Simulation summary

## Rb$_2$TeO$_2$F$_4$ in I4/m, cesium substitutional on rubidium, 1/8 substitution
r²SCAN results
lattice parameter a: 5.972 Å
unit-cell edge length c: 9.823 Å
mean dopant-site bond length (CN = 8): 3.121 Å
ΔV/V (per-atom volumes): 1.555 %

## C54 TiSi2 in Fddd, Mg substituting for Ti, 6.25% Mg
GGA-PBEsol results
density of states within about 0.4 eV of the Fermi energy: 0.356 states/eV per atom

## SrRh2Sn2 in P4/nmm, neutral Rh vacancy (5-fold site), 30-atom cell
r2SCAN+D3(BJ) results
density of states within about 0.4 eV of the Fermi energy: 0.518 states/eV per atom

## intermetallic Ca$_2$RhAl$_3$ in P6$_3$/mmc, neutral aluminum on the rhodium site, supercell size: 36 atoms, reference: pure elements
r2SCAN-L results
remark: doubtful: it includes the strain energy of another functional's geometry
defect formation enthalpy ΔH$_f$: 1.25 eV

## BaCa$_2$MgSi$_2$O$_8$ in P$\bar{3}$
rigid-ion Morse (force field) results
V/N: 12.7 Å^3/atom
experimental value: volume 12.38 Å³/atom (diffraction)

## In5Ga3Te4Se4 in P3m1, As substituting for Se (site 2 of 4), 1 in 12
PET-OMat-S (machine-learned potential) results
remark: doubtful: it includes the strain energy of another functional's geometry
energy of substitution: 1.07 eV

## KTlCu2Cl4 in I222, (010) surface, 18.4 Å film
r²SCAN results
average nearest-neighbor distance: 2.381 Å
distance between the top and bottom atomic planes of the slab: 17.87 Å
smallest interatomic separation: 2.112 Å

## Sn2Ge2SeTe3 in R3m
r²SCAN results
computed width of the largest electronic gap close to E$_F$: 0.497 eV
computed occupied-unoccupied gap: 0.497 eV

## η-Ti$_3$Cu$_3$O, chlorine substitutional on oxygen, 1/4 substitution
r²SCAN results
lattice parameter a: 11.31 Å
mean dopant-site bond length (CN = 6): 2.306 Å
ΔV/V (per-atom volumes): 3.592 %

## ordered Ag$_3$In$_{0.5}$Al$_{0.5}$ in P4/mmm, cadmium substitutional on silver (next to 8 Ag, 2 Al and 2 In), 1/24 substitution
HSE results
energy of substitution: -0.03 eV

## magnesium aluminum selenide Mg$_2$Al$_2$Se$_5$ in P$\bar{3}$m1, nanosheet, 2 layers thick
HSE06+D3 results
cleaving energy: 0.19 J m-2

## calcium oxide CaO, cadmium substitutional on calcium, 1/16 substitution
r²SCAN results
energy of substitution: 3.82 eV

## thallium indium titanium fluoride TlInTiF$_6$ in Cm, (010) surface, 6.0 Å slab
r²SCAN results
ionization potential: 6.22 eV

## calcium tin oxide Ca$_6$SnO$_8$ in Fm$\bar{3}$m, gallium substitutional on tin, 1/4 substitution
GGA-PBEsol results
net spin magnetisation per cell: 0.994 Bohr magnetons
maximum atom-resolved spin moment: 0.088 Bohr magnetons

## intermetallic CrFe$_4$Ir in F$\bar{4}$3m, rhodium substitutional on iridium, 1/4 substitution
SCAN+rVV10 results
remark: doubtful: it includes the strain energy of another functional's geometry
energy of substitution: -0.03 eV

## intermetallic Mg$_2$Y$_3$(101) surface in P4/mmm, 10.9 Å slab
r²SCAN results
computed E$_{gap}$: 0.00 eV

## delafossite AgAlO2 in R-3m, Cr substituting for Ag, 25% Cr
r²SCAN results
net spin magnetisation per cell: 5 Bohr magnetons

## CdZn$_2$SeTe$_2$(100) surface in I$\bar{4}$m2, 8.6 Å slab
HSEsol results
computed E$_{gap}$: 2.09 eV

## intermetallic Co$_5$Ni$_2$Al$_7$ in C2/m, neutral cobalt on the nickel site, supercell size: 28 atoms, reference: pure elements
WC results
remark: doubtful: it includes the strain energy of another functional's geometry
defect formation enthalpy ΔH$_f$: 0.04 eV

## intermetallic Cu$_3$Sn(100) surface in I4/mmm, 5.7 Å slab
HSE results
remark: doubtful: it includes the strain energy of another functional's geometry
γ$_{surf}$: 1.06 J m-2

## intermetallic Fe$_8$Al in I4/mmm, cobalt substitutional on iron (next to 1 Al and 13 Fe), 1/24 substitution
r2SCAN+rVV10 results
remark: doubtful: it includes the strain energy of another functional's geometry
energy of substitution: -0.34 eV

## CsH$_2$N(110) surface in P2$_1$/m, 9.6 Å slab
HSE12s results
computed min. direct gap: 2.864 eV

## Ta4VMo in I4/mmm
GGA-PBEsol results
density of states within about 0.4 eV of the Fermi energy: 1.228 states/eV per atom
Hill shear modulus: 68.72 GPa
isotropic Young's modulus in the Voigt–Reuss–Hill (VRH) scheme: 186.3 GPa
highest Γ-point phonon frequency of the simulation cell: 235.3 1/cm
mixing enthalpy with respect to P4/mmm Ta$_2$Mo and P4/mmm Ta$_2$V: 3.289 meV per atom
isotropic Poisson ratio (VRH): 0.356

## zinc titanium oxide Zn$_2$TiO$_4$ in P4$_3$22, germanium substitutional on zinc (6-fold site), 1/8 substitution
r²SCAN results
lattice parameter a: 6.043 Å
unit-cell edge length c: 8.417 Å
mean dopant-site bond length (CN = 6): 2.174 Å
ΔV/V (per-atom volumes): 1.887 %

## Y3PdAl5 in P-62m
r2SCAN+SOC results
heat of formation: -0.73 eV/atom

## magnesium cadmium hafnium nitride Mg$_2$CdHf$_3$N$_6$ in P31m
HSE results
heat of formation: -1.23 eV/atom

## hafnium palladium silicide HfPdSi in P$\bar{6}$2m, (10$\bar{1}$0) surface, 7.6 Å slab
r2SCAN+rVV10+SOC results
remark: doubtful: it includes the strain energy of another functional's geometry
γ$_{surf}$: 2.32 J m-2

## MgCoF5 in C2/c, Sb substituting for Mg, 1 in 8
r²SCAN results
remark: not the ground state
lattice parameter a: 8.468 Å
cell length b: 6.188 Å
unit-cell edge length c: 7.312 Å
mean dopant-site bond length (CN = 5): 2.141 Å
ΔV/V (per-atom volumes): 2.752 %

## intermetallic MnFePt$_2$Ni$_{12}$ in P4/mmm, neutral hydrogen interstitial, supercell size: 32 atoms
r²SCAN results
density of states within about 0.4 eV of the Fermi energy: 0.924 states/eV per atom
net spin magnetisation per cell: 31.73 Bohr magnetons
maximum atom-resolved spin moment: 3.659 Bohr magnetons

## iron arsenide Fe$_3$As in P6$_3$/mmc, (0001) surface, 6.3 Å slab
LDA+SOC results
magnetic moment per atom: 1.75 μ_B/atom

## intermetallic TiNi$_4$Cu$_3$(100) surface in I4/mmm, 7.3 Å slab
PET-OMat-S (machine-learned potential) results
γ$_{surf}$: 2.05 J m-2

## scandium hafnium zirconium nitride ScHfZr$_2$N in P2/m
r2SCAN+SOC results
density of states within about 0.4 eV of the Fermi energy: 0.837 states/eV per atom